Calculated properties

DFT-PBEsol run on HfPtSi in F-43m finished: frequency of the lowest Γ-point optical mode (negative values denote imaginary frequencies) = 182.9 1/cm, ⟨ε_∞⟩ = 15.28, n_avg (long-wavelength limit, mean over directions) = 3.909, refractive index difference n_e − n_o = 0.000
DFT (r2SCAN) run on D022 vanadium trialuminide in I4/mmm, uniaxial strain ε = -2.4% along [110] finished: average volume per atom = 14.2 Å3/atom
DFT-PBEsol run on Ca2Si (dicalcium silicide) in Fm-3m finished: average volume per atom = 29.7 Å3/atom
DFT (r2SCAN) run on InBN2 in P-4m2, (001)-plane biaxial strain: -2% finished: theoretical min. direct gap = 1.056 eV
hybrid DFT (HSE06) run on CsO3Br in R3m finished: theoretical min. direct gap = 5.690 eV
DFT (LDA) run on cubic cadmium fluoride finished: average volume per atom = 12.5 Å3/atom [expt.: volume 13.03 Å³/atom (diffraction)]
DFT (r2SCAN) run on vacancy-ordered double perovskite rubidium hexachlorostannate, under 1 GPa pressure finished: a-axis length = 9.969 Å, density = 3.368 g/cm³, average nearest-neighbor distance ⟨d_NN⟩ = 2.681 Å, distance from rubidium to the closest atom in its first coordination shell = 3.525 Å, longest Rb–neighbour distance in the first coordination sphere = 3.525 Å, relative volume variation = -5.408 % [expt.: Rb2SnCl6 (Fm-3m) at ambient pressure: a = 10.14 Å (powder X-ray diffraction)]
DFT (r2SCAN) run on WTiN in Pmn21, on the lattice of ZrTiN finished: DOS near E_F (about ±0.2 eV) = 0.638 states/eV per atom, Drude plasma energy ħω_p averaged over directions = 3.567 eV, ρ × λ (directional average) = 14.25 10⁻¹⁶ Ω m²